Computed values

Al2SnO5 [Cmcm]; HSE06+BSE; n at 589 nm including e–h interaction: 1.895
CaMg₂Ga₂N₄ [Cm, monoclinic]; G0W0+BSE; n at 589 nm including e–h interaction: 2.492
HfSn3O8 [C2/m]; HSE06+BSE; n at 589 nm including e–h interaction: 2.033
SrGa₂O₄ [C2, monoclinic], on the lattice of SrAl2O4; HSE06+BSE; n at 589 nm including e–h interaction: 1.852
Ca₄AlGa₃O₁₀ [Fmm2, orthorhombic]; HSE06+BSE; n at 589 nm including e–h interaction: 1.889
Ca3SSe2 [P-3m1], at 2 GPa; HSE06+BSE; n at 589 nm including e–h interaction: 2.500
AlN [Fm-3m], +1.6% uniaxial strain along [111], other dimensions held; HSE06+BSE; n at 589 nm including e–h interaction: 2.374; vs measured: unstrained AlN (wurtzite, P63mc): refractive index = 2.15 (300 K, infrared)
GaAl₂N₃ [Immm, orthorhombic], at 4 GPa; HSE06+BSE; n at 589 nm including e–h interaction: 2.421; vs measured: GaAl2N3 (alloy, P63mc): refractive index = 2.176 (film, in the basal plane, prism coupling at 632.8 nm)
tetragonal SiS₂, -0.8% biaxial strain in the (001) plane; G0W0+BSE; n at 589 nm including e–h interaction: 2.405
fluorite-type BaBr₂; HSE06+BSE; n at 589 nm including e–h interaction: 1.998; vs measured: BaBr2 (Pnma): refractive index = 1.75 (single value)
BaAcO2I [I4mm]; HSE06+BSE; n at 589 nm including e–h interaction: 2.178
BeZnSe2 [P-4m2]; HSE06+BSE; n at 589 nm including e–h interaction: 2.696